Measurements on Cs2PtCl6 (Fm-3m) find a highest zone-centre phonon of 338.9 cm⁻¹ (low-temperature Raman). Within PBEsol, vacancy-ordered double perovskite cesium chloroplatinate (Fm-3m) (remark: without LO-TO splitting) is found to have a highest optical phonon frequency at Γ of 332 cm-1.
Within PBEsol, L11 PtCu (R-3m) (+3% biaxial strain in the (0001) plane, other dimensions held) is found to have a mean Fermi speed of 6.600 10⁵ m/s, an isotropically averaged Drude plasma energy of 6.520 eV, a bare in-plane plasma frequency ω_p,ab of 7.323 eV, an unscreened plasma frequency along c of 4.504 eV, a direction-averaged resistivity scaling figure of merit (ρ_0λ) of 8.758 10⁻¹⁶ Ω m² and a basal-plane ρλ of 6.983 10⁻¹⁶ Ω m².
Within MACE-MPA-0 (machine-learned potential), TiWRuIr (P4mm) is found to have a bulk modulus of 217 GPa.
Experiment gives unstrained AgAlS2 (I-42d) a band gap of 3.13 eV (single crystal, room-temperature gap). Within HSE06@PBE, silver aluminium sulfide (AgAlS2) (P3m1) (uniaxial [0001] strain of -0.75%) is found to have a calculated band gap of 2.90 eV.